Calculated properties

Compound, Symmetry, System, Theory, Remark, Result, experimental value
cesium gallium copper arsenide (CsGaCuAs2), P-4m2, -, PET-OMAD-S (machine-learned potential), -, ΔEf -0.20 eV atom⁻¹, -
SnGeSi6, Cm, "+1.6% biaxial strain in the (010) plane, other dimensions held", GFN1-xTB (tight binding), doubtful: the gap is so narrow that the bands may be crossed or inverted, calculated Eg 0.05 eV, -
In2AlP2As, P3m1, "(0001) biaxial strain, ε∥ = +3%, ε⊥ = 0", AM05, -, me* 0.04 mₑ, -
tin oxide (SnO2), P6222, -, DFT-r2SCAN, doubtful: it includes the strain energy of another functional's geometry, ΔEf -1.38 eV atom⁻¹, "SnO2 (cassiterite, P42/mnm): formation enthalpy -581 kJ/mol (298 K)"
Si2N2O, Cmc21, -1.2% uniaxial strain along [100], PET-MAD-S 1.6+D3(BJ) (machine-learned potential), -, V/N 11.7 Å3/atom, unstrained Si2N2O (Cmc21): volume 11.82 Å³/atom (diffraction)
FeNiAsCl, Pmm2, -, rev-vdW-DF2, not the ground state, V/N 17.8 Å3/atom, -
Bi, Im-3m, -, DFT-r2SCAN, -, volumetric mass density 11.16 g cm⁻³; average nearest-neighbor distance 3.431 angstrom; unit-cell edge length a 3.962 angstrom; mean bond length between the Bi site and its 8 nearest neighbours 3.431 angstrom, Bi (phase not stated): density 9.8 g/cm³ (solid phase)
Fe-Co-Pd-Ni compound Fe2Co3PdNi2, Pmm2, -, MACE-MPA-0 (machine-learned potential), -, ΔEf -0.01 eV atom⁻¹, -
Co-Au-Ag-In compound CoAuAg6In4, Cm, -, DFT (LDA), -, electronic density of states near the Fermi level (within about 0.4 eV) 0.499 states/eV per atom; spin polarization ratio near the Fermi energy -32.11 %; maximum atom-resolved spin moment 0.912 μ_B, -
magnesium zinc oxide (MgZnO2), Pm, strained +0.75% in shear between [001] and [010], DFT-PBEsol, -, strain energy 0.076 meV/atom; shearing stress 0.274 GPa, -
InGa3Se3S, P3m1, +1% uniaxial deformation along [0001], PBE+D3(BJ), -, lowest optical phonon frequency at Γ (imaginary shown as negative) 17.24 cm⁻¹, -
gold thallium manganese oxide (AuTlMn3O8), Cm, -, DFT-PBEsol, -, volumetric mass density 7.772 g cm⁻³; average nearest-neighbor distance 1.921 angstrom; unit-cell edge length a 11.05 angstrom; b lattice parameter 5.774 angstrom; c lattice constant 4.930 angstrom; β (conventional cell) 109.4 °, -
CsNO, Amm2, -, DFT-r2SCAN, -, ΔEf -0.25 eV atom⁻¹, -
HfZr2TiN4, Pmm2, -1% biaxial strain in the (001) plane, DFT-PBE, -, electronic density of states near the Fermi level (within about 0.2 eV) 0.271 states/eV per atom, -
Ta2TiSi6, C222, -3% uniaxial strain along [010], DFT-r2SCAN, -, calculated Eg 0.00 eV, -
wurtzite CdSe, -, -, DFT-r2SCAN, -, calculated Eg 1.08 eV, band gap 1.74 eV (300 K)
Ga2AlSbAs2, P3m1, -, MACE-MPA-0 (machine-learned potential), -, ΔEf -0.27 eV atom⁻¹, -
strontium lead bismuth oxide (SrPbBi4O8), Amm2, -, DFT-HSE06, -, calculated Eg 1.75 eV, -
CaMgAsI, Pmm2, -, WC, -, V/N 35.7 Å3/atom, -
copper manganese antimonide (CuMnSb), I-4m2, "(110) biaxial strain, ε∥ = +2.25%, ε⊥ = 0", DFT-PBEsol, -, average nearest-neighbor distance 2.627 angstrom; shortest Cu nearest-neighbour distance 2.627 angstrom; longest Cu–neighbour distance in the first coordination sphere 2.627 angstrom, -
La-Pt-Bi compound La3Pt3Bi4, I-43d, -, PBEsol+SOC, doubtful: it includes the strain energy of another functional's geometry, ΔEf -0.87 eV atom⁻¹, -
low cristobalite (SiO2), -, +2.4% uniaxial deformation along [100], DFT-PBE, -, calculated direct band gap 6.047 eV, "unstrained SiO2 (P42/mnm): optical gap 8.75 eV (single crystal, 290 K, optical absorption threshold)"
barium carbide (BaC2), P6/mmm, -, DFT-r2SCAN, -, electronic density of states near the Fermi level (within about 0.2 eV) 0.247 states/eV per atom; Fermi velocity averaged over the Fermi surface 8.316 10⁵ m/s, -
Th-Pd compound Th2Pd, I4/mcm, -, DFT-PBEsol, -, electronic density of states near the Fermi level (within about 0.2 eV) 1.113 states/eV per atom; G_VRH 23.97 GPa; Young's modulus (Voigt–Reuss–Hill average) 66.22 GPa; C11 143.0 GPa; C12 91.93 GPa; C13 65.42 GPa, -
baddeleyite-type TaNO, -, +3% uniaxial deformation along [100], DFT-PBE, -, me* 1.16 mₑ, -
strontium zirconium tin oxide (Sr2ZrSnO6), Fm-3m, -, DFT-PBEsol, -, V/N 13.7 Å3/atom, -
hafnium platinum selenide (HfPtSe4), C2/m, "biaxial ε∥ = -1.5%, (100) plane", r2SCAN+D3(BJ), -, unit-cell edge length a 13.55 angstrom; b lattice parameter 3.664 angstrom; c lattice constant 6.108 angstrom; volumetric mass density 8.214 g cm⁻³; average nearest-neighbor distance 2.558 angstrom; shortest Se nearest-neighbour distance 2.533 angstrom, -
yttrium aluminum nitride (YAl3N4), Pm-3m, -, WC, -, V/N 10.4 Å3/atom, -
AgCu4As3S4, Pm, -, DFT-PBEsol, -, calculated Eg 0.00 eV, -
D019 Ti3Ga, P63/mmc, "biaxial ε∥ = +0.75%, (0001) plane", PET-OMat-S (machine-learned potential), without LO-TO splitting, maximum zone-center phonon frequency (no LO-TO splitting) 268 cm⁻¹, -
SnSi5N8, Pm, -, PET-OMat-S+D3(BJ) (machine-learned potential), -, V/N 11.3 Å3/atom, -
chromium manganese sulfide (CrMnS4), Cmmm, -, DFT-PBE, not the ground state, electronic density of states near the Fermi level (within about 0.2 eV) 0.654 states/eV per atom; spin polarization ratio near the Fermi energy 58.69 %; maximum atom-resolved spin moment 2.757 μ_B, -